Task: estimate the r2SCAN result for Ga3Al2N5 [No. 119] (pressure: 4 GPa).
Answer: calculated band gap 3.08 eV
As measured, Al0.4Ga0.6N (alloy, wurtzite, P63mc) has a band gap of 4.22 eV (film, 295 K, optical transmission).

Q: What does r2SCAN give for Mg2BiAsO6 [No. 63]?
A: The ω_max(Γ) of the simulation cell is 942.0 cm⁻¹.

Task: estimate the r2SCAN result for Cu3PSSe3 [No. 8].
Answer: V/N 19.6 Å3/atom

Q: What does r2SCAN give for Cs2NaInCl4 [No. 10]?
A: The formation energy from the elements is -1.83 eV per atom.

Task: estimate the PBEsol result for 2H-ScCuO2.
Answer: min. optical phonon freq. at Γ (imag. as negative) 50.33 cm⁻¹, orientationally averaged electronic relative permittivity ε_r,∞ 6.099, static refractive index n(0) averaged over directions 2.470 and signed birefringence (n_ε − n_ω) -0.164

Task: estimate the AM05 result for Zr4GaC2S [No. 187].
Answer: V/N 15.8 Å3/atom

Task: estimate the PBEsol result for In2Te5 [No. 87].
Answer: electron effective mass m* 0.30 mₑ

Task: estimate the HSE06 result for SnHf4O9 [C2] (remark: doubtful: it includes the strain energy of another functional's geometry).
Answer: formation energy from the elements -3.07 eV per atom